Computed values

Na2CdGeSe4 [I-4]
functional: PET-MAD-S 1.6 (machine-learned potential)
atomic volume: 28.6 A^3/atom

Te [#152], -1% uniaxial strain along [0001]
functional: PBEsol+D3(BJ)
remark: doubtful: it relaxed to a cell whose proportions differ from the given one's by over 8%
atomic volume: 30.9 A^3/atom
lab value: unstrained Te (P3121): volume 33.99 Å³/atom (diffraction)

SrCaMg₄In₂Sn₂ [#38]
functional: PET-MAD-S 1.6 (machine-learned potential)
atomic volume: 27.4 A^3/atom

LaY₅Sc₂O₁₂ [#1]
functional: HSE06
atomic volume: 14.4 A^3/atom

Pb₃HgSn₂Te₆ [#38]
functional: rev-vdW-DF2
atomic volume: 34.3 A^3/atom

GaSiP [#160]
functional: PBEsol
atomic volume: 20.1 A^3/atom

Zr₃AgZn₂ [#99]
functional: MACE-MPA-0 (machine-learned potential)
atomic volume: 19.3 A^3/atom

Ir₅Ni [#123], -1% biaxial strain in the (110) plane
functional: PBEsol
atomic volume: 13.3 A^3/atom

Sn₂SiGe₃ [#156]
functional: optB88-vdW
atomic volume: 27.8 A^3/atom

MgTiIrAl [F-43m]
functional: PET-OMAD-S+D3(BJ) (machine-learned potential)
atomic volume: 14.4 A^3/atom

SnZn₃TeSe₃ [#6]
functional: AM05
atomic volume: 26.1 A^3/atom

TiZr₃SSe₇ [#156]
functional: HSE06+D3(BJ)
atomic volume: 22.7 A^3/atom